First-principles data

copper iridium oxide (Cu$_6$IrO$_8$) (space group P2/m, monoclinic) / r2SCAN / calculated band gap E$_g$ 0.0 eV
BaIr$_2$In$_9$ intermetallic (space group P6/mmm, hexagonal) / r2SCAN / mean atomic volume 25 A^3/atom; vs measured: volume = 24.16 Å³/atom (293 K, diffraction)
iron palladium beryllium boride (Fe$_{14}$Pd$_{44}$BeB) (space group Pm, monoclinic) / r2SCAN / largest local moment 3.57 μ_B / magnetisation μ$_{0M}$ 0.83 T / absolute DOS spin polarization at E$_F$ 36 % / energy of the lowest non-ferromagnetic order relative to the ferromagnetic state 16 meV per magnetic atom
Ca9Ru2O9 (space group I4/mmm), (110) surface / r2SCAN / E$_{surf}$ 0.8 J m⁻²
Al3 C5 Hf4 Na1 Sb2 (space group P6$_3$/mmc, hexagonal) / r2SCAN / mean atomic volume 15 A^3/atom
Cs2 Ge1 Se2 Te1 (space group C2/m, monoclinic) / HSE06 / mean atomic volume 42 A^3/atom
strontium vanadium oxide (Sr$_5$V$_3$O$_{13}$) (space group P$\bar{6}$, hexagonal) / r2SCAN / calculated band gap E$_g$ 2.5 eV
Ag2MoO4 (space group Fddd) / r2SCAN+rVV10 / mean atomic volume 15 A^3/atom; vs measured: Ag2MoO4 (Fd-3m): volume = 14.45 Å³/atom (298 K, diffraction)
lithium tantalum sulfide (LiTa$_2$S$_6$) (space group P$\bar{3}$1m, trigonal) / r2SCAN+D4 / heat of formation -1.0 eV per atom
type-I clathrate Ba$_4$Zn$_3$Si$_{20}$, (1 1 0) facet / r2SCAN / E$_{surf}$ 0.9 J m⁻²
potassium platinum oxide (K$_3$PtO$_4$) (space group P4/mmm, tetragonal) / r2SCAN (remark: the crystal is unstable) / ΔE for O$_2$ release 0.09 eV per molecule
bismuth beryllium tantalum oxide (Bi$_2$BeTa$_2$O$_9$) (space group Cc, monoclinic) / HSE06 / calculated band gap E$_g$ 4.2 eV
AlIrBr6 (space group C2) / the study of doping limits (r2SCAN+rVV10, against HSE06's band edges) / p-type doping limit above the VBM -1.07 eV / n-type doping limit (E$_{CBM}$ − E$_F$) 0.68 eV
lutetium beryllium aluminum oxide (LuBeAlO$_4$) (space group Pnma, orthorhombic) / r2SCAN / calculated band gap E$_g$ 5.4 eV
Ni26Pt4Au2GaGe30B (space group Pm) / r2SCAN / mean atomic volume 14 A^3/atom
Ga1 Mn2 O8 Rh1 Zn2 (space group P4$_3$2$_1$2, tetragonal) / r2SCAN / heat of formation -1.8 eV per atom